Calculated properties

[PBE+D3] Al₂AsSb(112̄0) surface (space group R3m, #160), 6.3-Å-thick slab (remark: doubtful: the gap is so narrow that the bands may be crossed or inverted): calculated band gap E_g = 0.13 eV
[DFT-PBEsol] LuSc₂N₃ (space group Immm, #71): calculated band gap E_g = 0.00 eV
[HSE06@PBE] vacancy-ordered double perovskite Cs₂SnCl₆: calculated band gap E_g = 3.99 eV [measured: band gap = 3.9 eV (vacancy-ordered double perovskite)]
[HSE06@PBE] KNaTe(001) surface (space group Pnma, #62), 18.5-Å-thick slab: calculated band gap E_g = 2.57 eV
[DFT (LDA)] B₂CSe (space group R3m, #160), free-standing 2D crystal, 1 ML: calculated band gap E_g = 0.63 eV
[DFT-HSE06] Al4P2AsSb (space group Cm), (010) surface, 8.1 Å film: calculated band gap E_g = 1.79 eV
[HSE06@PBE] hafnon (HfSiO₄), (110) facet, 9.4-Å-thick slab: calculated band gap E_g = 6.17 eV [measured: bulk HfSiO4 (amorphous): band gap = 6.0 eV]
[PBEsol+D3(BJ)] CdHgBr₄, free-standing 2D crystal: calculated band gap E_g = 2.59 eV
[DFT-r2SCAN] stishovite (SiO2) (space group P42/mnm), (100) surface, 6.4 Å film: calculated band gap E_g = 5.57 eV [measured: bulk SiO2 (P42/mnm): optical gap = 8.75 eV (single crystal, 290 K, optical absorption threshold)]
[HSE06@PBE] WSeTe (space group P63mc): calculated band gap E_g = 1.20 eV
[DFT-PBEsol] CsSi(001) surface (space group Cmcm, #63), 11.7-Å-thick slab: calculated band gap E_g = 0.00 eV
[MS2] GeSc₂Se₂Te₂ (space group F222, #22): calculated band gap E_g = 0.32 eV